First-principles data

- Y2Zr5O13 (No. 1), no spin: HSE06 hybrid DFT volume 12.0 A^3/atom
- Ga3O3N (No. 166): r2SCAN meta-GGA volume 10.2 A^3/atom
- K2ZnS2 (No. 72): HSE06 hybrid DFT volume 26.6 A^3/atom
- ordered SnTe0.8S0.2 (No. 160): HSE06+D3 volume 28.6 A^3/atom
- SrPtSi (No. 198): r2SCAN meta-GGA volume 23.0 A^3/atom
- TiAs (No. 194): r2SCAN meta-GGA volume 17.3 A^3/atom
- Ca2Pd3Bi4 (No. 139): DFT (PBEsol) volume 24.7 A^3/atom
- ZrSe2 (No. 164): HSE06+D3 volume 23.8 A^3/atom
- KMgBi (No. 129): r²SCAN+rVV10 volume 33.0 A^3/atom
- SrSc2Te4 (No. 62): r²SCANh volume 31.1 A^3/atom
- β-Ca3N2: r2SCAN meta-GGA volume 18.1 A^3/atom
- LaMnSbO6 (No. 149): r²SCAN+U volume 13.2 A^3/atom
- Fe2Co4GaSi (P4/mmm): r2SCAN meta-GGA volume 11.1 A^3/atom
- Y2Sc2Hg2O (No. 139): r2SCAN meta-GGA volume 21.2 A^3/atom
- cubic NiS2: r2SCAN meta-GGA volume 15.4 A^3/atom; vs experiment: volume = 15.32 Å³/atom (295 K, diffraction)
- CaZr(BO3)2 (No. 148): r2SCAN meta-GGA volume 11.3 A^3/atom
- columbite-type CdV2O6: r2SCAN meta-GGA volume 11.1 A^3/atom; vs experiment: CdV2O6 (C2/m): volume = 12.01 Å³/atom (diffraction)
- Ir5Sn7 (No. 107): r2SCAN meta-GGA volume 19.9 A^3/atom
- Li2MgGeO4 (No. 31): r²SCANh volume 10.6 A^3/atom
- ordered MgTe0.75Se0.25 (No. 115): r2SCAN meta-GGA volume 31.8 A^3/atom
- Sc4Sb3Te (No. 65): r²SCAN+rVV10 volume 25.1 A^3/atom
- RbPd3O6 (No. 12): r2SCAN meta-GGA volume 16.6 A^3/atom
- La2TmSi2 (No. 127): r²SCAN+rVV10 volume 26.2 A^3/atom
- Sb2TeS2 (No. 12): r²SCAN+rVV10 volume 29.0 A^3/atom